First-principles data

| Formula | Space group | System | Functional | Result | measured |
|---|---|---|---|---|---|
| SrPbCl$_2$F$_2$ | P4mm | - | G0W0 from r2SCAN | calculated E$_g$ (G0W0) 6.37 eV | - |
| CoHf$_2$N$_2$ | I4/mmm | (001)-oriented surface | r²SCAN | E$_{vac}$ − E$_F$ 3.10 eV | - |
| AgCuAl$_2$Se$_4$ | I$\bar{4}$ | (110)-oriented surface | r²SCAN | specific surface energy 0.64 J/m2 | - |
| ordered Mg$_{0.25}$Cd$_{0.75}$Te | P$\bar{4}$3m | Fe$_\text{i}$ center | r2SCAN+rVV10 | binding energy of a single interstitial Fe atom -3.29 eV; volume change on inserting one Fe atom 19.9 Å³; change in total magnetization of the cell upon insertion of one Fe atom 2.59 μ_B | - |
| Ca2BeN2 | I4/mmm | - | HSE | calculated smallest direct gap 2.09 eV | - |
| RbTl$_3$O$_5$ | Pnma | - | r²SCAN | shear modulus G 24 GPa; E-modulus 63 GPa | - |
| Sc$_2$GaGe | Amm2 | - | r²SCAN | net magnetization 0.00 μ_B/atom | - |
| La$_3$SbO$_3$ | C2/m | - | HSE | E$_{form}$ -2.97 eV/atom | - |
| PbFCl-type LaSF | - | - | HSE | calculated band-gap energy 2.41 eV | optical gap 2.8 eV (at an unstated temperature) |
| FeOCl-type ZrNI | - | - | r2SCAN+rVV10 | K$_0$ 42 GPa | - |
| Ga16Al16As31N | Fmm2 | - | r2SCANh | calculated band gap in the presence of spin-orbit coupling 1.38 eV; volumetric mass density 4.54 g cm⁻³; formation energy with respect to competing phases 46 meV/atom | - |
| Sr$_3$In$_2$O$_6$ | I4/mmm | - | r²SCAN | CBM effective mass 0.35 m_e | - |
| Na2O2·8H2O | C2/c | - | r²SCAN | volumetric mass density 1.64 g cm⁻³; formation energy with respect to competing phases 20 meV/atom; cohesive energy 3.52 eV/atom | - |
| orthorhombic LaGaO3 | Pnma | start: HSE06 | G0W0 from HSE06 | smallest direct quasiparticle gap from G0W0 on top of HSE06 6.68 eV; G0W0 offset of the lowest direct gap above the band gap (HSE06 starting point) 0.11 eV | band gap 4.4 eV (orthorhombic perovskite) |
| orthorhombic HoFeO$_3$ | - | - | r2SCAN+rVV10 | CBM effective mass 3.22 m_e | - |
| orthorhombic CaZrO$_3$ | - | - | r2SCAN0 | net magnetization 0.00 μ_B/atom | - |